Computed values

- Hf2ZrTiSe8 (I-42m): PBE (remark: doubtful: the gap is so narrow that the bands may be inverted) hole conductivity effective mass (directional harmonic mean) 0.325 m₀
- GaAl3O6 (R3): LDA theoretical direct gap E_g,dir 4.867 eV; vs observed: GaAl3O6 (alloy, R-3c): band gap 7.88 eV (film, XPS energy-loss onset)
- Mg2PBr (R3m): PBE+D3 bulk modulus K 30 GPa
- rutile TiO2 (P42/mnm), -3% biaxial strain in the (001) plane, other dimensions held: GW (G₀W₀@PBE) theoretical E_g 3.28 eV; vs observed: unstrained TiO2 (rutile, P42/mnm): band gap 3.05 eV (approximate)